normal spinel magnesium aluminium oxide was studied in hybrid DFT (HSE06), where its calculated largest gap near E$_{F}$ equals 7.179 eV and its calculated occupied-unoccupied gap equals 7.179 eV. Within PBEsol+U, an iron-for-manganese substitution in TiMnO$_{4}$ [I$\bar{4}$m2] (1 out of 5) (remark: doubtful) is found to have a calculated largest gap near E$_{F}$ of 0.694 eV. Within DFT (r2SCAN), Cs$_{3}$FeBr$_{5}$ [I4/mcm] (remark: doubtful) is found to have a calculated largest gap near E$_{F}$ of 1.623 eV. Pt substituting for Cu in chalcopyrite CuAlSe2 [I-42d] (1 in 8) was studied in vdW-DF-cx, where its calculated largest gap near E$_{F}$ equals 0.799 eV and its calculated occupied-unoccupied gap equals 0.000 eV. In experiments on undoped CuAlSe2 (I-42d), the band gap is 2.6 eV. A neutral Cd interstitial in Cd7Se6Te [R3m] (42-atom cell) was studied in HSE03, where its calculated largest gap near E$_{F}$ equals 0.418 eV and its calculated occupied-unoccupied gap equals 0.163 eV. Within BLYP, an iridium-for-lithium substitution in LiNbO$_{2}$ (lithium niobite) [P6$_{3}$/mmc] (12.5% Ir doping) is found to have a calculated largest gap near E$_{F}$ of 0.644 eV and a calculated occupied-unoccupied gap of 0.644 eV. Neutral antisite cadmium on the mercury sublattice (site 1 of 2) in CdHg$_{2}$Zn$_{3}$Se$_{6}$ [Pmm2] (simulation box of 24 atoms) was studied in hybrid DFT (HSE06), where its calculated largest gap near E$_{F}$ equals 1.316 eV and its calculated occupied-unoccupied gap equals 1.316 eV. Within DD-RSH-CAM, RaSrBr$_{4}$ [R$\bar{3}$m] is found to have a calculated largest gap near E$_{F}$ of 6.607 eV and a calculated occupied-unoccupied gap of 6.607 eV. A ruthenium-for-zirconium substitution in baddeleyite (zirconium(IV) oxide) (6.25% Ru doping) was studied in DFT (r2SCAN) (remark: doubtful), where its calculated largest gap near E$_{F}$ equals 1.099 eV. As measured, undoped ZrO2 (monoclinic, P21/c) has a band gap of 5.83 eV (direct). La$_{3}$SiN$_{3}$O$_{2}$ [Fmm2] was studied in PBEsol+D3, where its calculated largest gap near E$_{F}$ equals 1.365 eV and its calculated occupied-unoccupied gap equals 1.365 eV. Within CAM-B3LYP, Cu$_{2}$CdSnSe$_{3}$Te [Cm] (remark: doubtful) is found to have a calculated largest gap near E$_{F}$ of 3.016 eV. Within hybrid DFT (HSE06), Mg$_{2}$Cd$_{3}$S$_{3}$Te$_{2}$ [Cm] is found to have a calculated largest gap near E$_{F}$ of 1.028 eV and a calculated occupied-unoccupied gap of 1.028 eV. A neutral cadmium self-interstitial in Cs$_{2}$CaCd$_{2}$O$_{4}$ [C2/m] (simulation box of 27 atoms) was studied in DD-RSH-CAM, where its calculated largest gap near E$_{F}$ equals 3.079 eV and its calculated occupied-unoccupied gap equals 3.079 eV. Within r²SCAN+rVV10, an iridium-for-copper substitution in delafossite copper aluminum dioxide [R$\bar{3}$m] (1 out of 16) is found to have a calculated largest gap near E$_{F}$ of 1.509 eV and a calculated occupied-unoccupied gap of 0.000 eV. Within DD-r²SCANH, a rhodium-for-tungsten substitution (6-fold site) in alpha-La$_{2}$W$_{2}$O$_{9}$ (1 out of 4) is found to have a calculated largest gap near E$_{F}$ of 2.783 eV, a calculated occupied-unoccupied gap of 2.783 eV, a net magnetic moment of the simulation cell (spin only) of 3 μB and a maximum site-projected spin moment of 1.196 μB. A magnesium-for-gold substitution in NaAuO$_{2}$ (sodium aurate) [Cmcm] (1 out of 8) was studied in hybrid DFT (HSE06), where its calculated largest gap near E$_{F}$ equals 2.413 eV, its calculated occupied-unoccupied gap equals 0.166 eV, its net magnetic moment of the simulation cell (spin only) equals 1 μB and its maximum site-projected spin moment equals 0.244 μB. Within DFT (r2SCAN), a cobalt-for-magnesium substitution in MgC$_{2}$ (magnesium dicarbide) [P4$_{2}$/mnm] (1 out of 16) is found to have a calculated largest gap near E$_{F}$ of 1.945 eV and a calculated occupied-unoccupied gap of 1.945 eV. A sulfur-for-oxygen substitution (4-fold site) in BaCoSe$_{2}$O$_{8}$ [R$\bar{3}$] (1 out of 24) was studied in r²SCANh, where its calculated largest gap near E$_{F}$ equals 3.317 eV, its calculated occupied-unoccupied gap equals 3.317 eV, its net magnetic moment of the simulation cell (spin only) equals 9 μB and its maximum site-projected spin moment equals 2.702 μB. Within HLE16, a neutral iodine vacancy (site 3 of 3) in Zn$_{3}$SbI$_{3}$ [Pm] (simulation box of 28 atoms) is found to have a calculated largest gap near E$_{F}$ of 1.809 eV and a calculated occupied-unoccupied gap of 0.000 eV. Within DD-RSH-CAM, a neutral Y interstitial in FrY2F7 [Cmmm] (30-atom cell) is found to have a calculated largest gap near E$_{F}$ of 8.402 eV, a calculated occupied-unoccupied gap of 2.404 eV, a net magnetic moment of the simulation cell (spin only) of 1 μB and a maximum site-projected spin moment of 0.207 μB. GeSi$_{7}$ [Pmn2$_{1}$] was studied in hybrid DFT (HSE06), where its calculated largest gap near E$_{F}$ equals 1.087 eV and its calculated occupied-unoccupied gap equals 1.087 eV. RbH$_{2}$OF [Pnma] was studied in DD-RSH-CAM, where its calculated largest gap near E$_{F}$ equals 11.55 eV and its calculated occupied-unoccupied gap equals 11.55 eV. Within r²SCAN+D3(BJ), Sc$_{2}$S$_{3}$ (discandium trisulfide) [Fddd] is found to have a calculated largest gap near E$_{F}$ of 1.305 eV and a calculated occupied-unoccupied gap of 1.305 eV. As measured, Sc2S3 (Fddd) has a band gap of 2.78 eV. A neutral O vacancy (site 8 of 9) in La5LuO9 [P3m1] (45-atom cell) was studied in hybrid DFT (HSE06), where its calculated largest gap near E$_{F}$ equals 4.079 eV and its calculated occupied-unoccupied gap equals 0.747 eV. Within hybrid DFT (HSE06), Cr substituting for In in hexagonal InGaO3 [P63/mmc] (1 in 6) (remark: doubtful) is found to have a calculated largest gap near E$_{F}$ of 2.994 eV. Experimentally, undoped InGaO3 (β-Ga2O3 type, C2/m) has a band gap of 3.3 eV (approximate). Within hybrid DFT (HSE06), S_O (site 4 of 6) in monoclinic Ca2LaRuO6 [Pc, monoclinic] (1 in 24) (remark: not the ground state) is found to have a calculated largest gap near E$_{F}$ of 2.221 eV, a calculated occupied-unoccupied gap of 2.221 eV, a net magnetic moment of the simulation cell (spin only) of 12 μB and a maximum site-projected spin moment of 1.885 μB. Within DFT (r2SCAN), Cd$_{5}$Se$_{3}$Te$_{2}$ [Cm] is found to have a calculated largest gap near E$_{F}$ of 0.591 eV and a calculated occupied-unoccupied gap of 0.591 eV. In experiments on CdSe0.6Te0.4 (hexagonal, P63mc), the band gap is 1.55 eV (film, optical absorption). Within SCAN+rVV10, Ag$_{2}$ZnSnS$_{4}$ (AZTS) [I$\bar{4}$2m] is found to have a calculated largest gap near E$_{F}$ of 0.557 eV and a calculated occupied-unoccupied gap of 0.557 eV. A neutral Rb vacancy in RbScF2Cl2 [P4/mmm] (24-atom cell) was studied in DFT (r2SCAN), where its calculated largest gap near E$_{F}$ equals 4.737 eV and its calculated occupied-unoccupied gap equals 0.000 eV. GeS (germanium(II) sulfide) [P2$_{1}$/m] was studied in r²SCAN+rVV10, where its calculated largest gap near E$_{F}$ equals 0.583 eV and its calculated occupied-unoccupied gap equals 0.583 eV. In experiments on GeS (orthorhombic, Pnma), the band gap is 1.65 eV (direct). Within GW (G₀W₀@r²SCAN), a neutral Te-on-Se antisite (site 2 of 3) in Ga8TeSe3S4 [Pm] (32-atom cell) is found to have a calculated largest gap near E$_{F}$ of 1.975 eV and a calculated occupied-unoccupied gap of 1.975 eV. Pb5Se2Te3 [Fmmm] was studied in hybrid DFT (HSE06), where its calculated largest gap near E$_{F}$ equals 0.932 eV and its calculated occupied-unoccupied gap equals 0.932 eV.